First-principles data

crystal & symmetry & case & functional & remark & result & experimental value \\
\hline
mercury titanate & R-3c & uniaxial strain ε = +2% along [1-100] & HSE03 & - & theoretical E$_{g}$ (direct) 2.493 eV & - \\
ditantalum pentoxide & Pbam & - & PBEsol & - & theoretical VBM–CBM gap 2.94 eV & Ta2O5 (phase not stated): band gap 3.9 eV \\
Cr2SeTe & Pmn21 & +1.6% uniaxial strain along [100] & PBEsol & - & volume per atom 19.3 Å^3/atom & - \\
ordered GaSe$_{0.5}$S$_{0.5}$ & - & 2D sheet & r2SCAN+D3(BJ) & doubtful & IP 6.41 eV & - \\
HfGeSi$_{2}$O$_{8}$ & I-4m2 & ε$_{biax}$ = -1% in the (001) plane & PBEsol & - & volume per atom 10.1 Å^3/atom & - \\
SrAl$_{2}$HfO$_{6}$ & P4/mmm & - & SevenNet-l3i5 (machine-learned potential) & - & volume per atom 10.2 Å^3/atom & - \\
SrMn$_{2}$As$_{2}$O$_{8}$ & R-3 & - & PBE+U & - & lattice parameter a 5.198 Å; cell length c 22.27 Å & - \\
B1 strontium monotelluride & - & - & CHGNet 0.3.0 (machine-learned potential) & - & volume per atom 37.6 Å^3/atom & - \\
Ga$_{3}$Al$_{3}$As$_{2}$PSb$_{3}$ & P31m & P31m ordering, 33% unlike pairs & PBE & - & energy per atom referenced to the P31m-ordered phase with 67% unlike pairs 2.138 meV atom⁻¹ & - \\
Mn$_{3}$Ni$_{3}$SbP$_{2}$ & P-6 & - & MACE-MPA-0 (machine-learned potential) & - & volume per atom 12.9 Å^3/atom & - \\
neodymium oxide bromide & Cmme & uniaxial strain ε = -0.75% along [100] & PBEsol & - & maximum distance from O to its first-shell neighbors 2.307 Å; average transverse strain 0.501 % & - \\
LiAgAu$_{2}$Cl$_{8}$ & P-1 & - & r²SCAN & - & orientationally averaged effective hole mass (harmonic average) 2.693 m₀ & - \\
B2 ErZn & Pm-3m & - & PBEsol & - & volume per atom 21.6 Å^3/atom & - \\
RuPtGeSi & P2$_{1}$ & - & PET-OMat-S (machine-learned potential) & without LO-TO splitting & highest-frequency Γ mode without LO–TO splitting 296 cm-1 & - \\
ordered Ga$_{0.8}$Al$_{0.2}$Sb & I-4m2 & - & MACE-MPA-0+D3(BJ) (machine-learned potential) & - & ΔE$_{f}$ -0.11 eV per atom & - \\
bcc lanthanum metal & - & - & SevenNet-l3i5 (machine-learned potential) & doubtful: the cell is unstable against strain in DFT & C11 18.82 GPa; C12 31.09 GPa; C44 12.48 GPa & C44 10 GPa (bcc, bcc phase, stabilised by temperature) \\
LaThRu$_{6}$B$_{4}$ & P6/mmm & -3% equibiaxial strain in (10-10), other strain components zero & PBEsol & - & DOS within ~0.4 eV of E$_{F}$ 0.651 states/eV per atom; strain energy 43.91 meV atom⁻¹; mean biaxial stress (tension positive) -19.06 GPa & - \\
In5Sb4Bi & Imm2 & -1.5% biaxial strain in the (001) plane & PBEsol & - & lattice parameter a 4.588 Å; cell length b 22.85 Å; cell length c 6.645 Å; ρ$_{calc}$ 6.056 g/cm³; avg. NN distance r$_{NN}$ 2.819 Å; minimum first-shell coordination distance d$_{min}$ of In 2.812 Å & - \\
tungstia & Pm-3m & +1.5% equibiaxial strain in (110), other strain components zero & PBEsol & without LO-TO splitting & highest-frequency Γ mode without LO–TO splitting 542 cm-1 & - \\
LiCdIn$_{2}$ & F-43m & - & PBEsol & doubtful & DOS within ~0.2 eV of E$_{F}$ 0.460 states/eV per atom; average v$_{F}$ 10.06 10⁵ m/s & - \\
D023 hafnium trialuminide & I4/mmm & uniaxial strain ε = +1% along [001] & PET-OMat-S (machine-learned potential) & - & volume per atom 17.2 Å^3/atom & - \\
zincblende nickelous oxide & F-43m & - & rSCAN & - & volume per atom 10.9 Å^3/atom & NiO (Fm-3m): volume 9.11 Å³/atom (diffraction) \\
Ba$_{2}$CaTi$_{3}$O$_{9}$ & Amm2 & ε$_{biax}$ = -0.75% in the (001) plane & PBE & - & strain energy 1.523 meV atom⁻¹; mean biaxial stress (tension positive) -2.430 GPa & - \\
Cu$_{2}$GaAlO$_{4}$ & P2/m & - & PBE & - & volume per atom 10.8 Å^3/atom & - \\